Computed values

Calculations on CdCl2 in R-3m, #166 with PBE+D3(BJ) yield a volume of 25.0 Å³ per atom. Experiment gives it a volume of 24.94 Å³/atom (diffraction). Calculations on Ge2N2O in Cmc21, #36 with DFT (r2SCAN) yield a volume of 13.8 Å³ per atom. In experiments on it, the volume is 13.68 Å³/atom (diffraction). With DFT (PBEsol), we obtain for K4HgAs2 in R-3m a volume of 37.3 Å³ per atom. In experiments on it, the volume is 37.93 Å³/atom (diffraction). With PBE+D3(BJ), we obtain for InGaSe2 in P3m1, #156 a volume of 26.8 Å³ per atom. With DFT (PBEsol), we obtain for Sr2PbAl3Ge3H3 in R3, #146 a volume of 18.8 Å³ per atom. Calculations on WC-type MoN with PET-OMat-S (machine-learned potential) yield a volume of 10.2 Å³ per atom. Experimentally, MoN (P63mc) has a volume of 10.01 Å³/atom (diffraction). With DFT (PBEsol), we obtain for Ni2AuSn in Cmcm, #63 a volume of 14.2 Å³ per atom. With DFT (PBE), we obtain for Na2HgO2 in I4/mmm a volume of 16.1 Å³ per atom. Experimentally, it has a volume of 15.58 Å³/atom (diffraction). Calculations on TaVN2 in Imm2, #44 with DFT (PBE) yield a volume of 9.9 Å³ per atom. With SevenNet-l3i5 (machine-learned potential), we obtain for GdCuAl3 in I4mm a volume of 18.5 Å³ per atom. With PET-MAD-S 1.6 (machine-learned potential), we obtain for Cd10SeSTe8 in Cm, #8 a volume of 33.5 Å³ per atom. With DFT (PBEsol), we obtain for Al3BP4 in P-43m, #215 a volume of 18.0 Å³ per atom.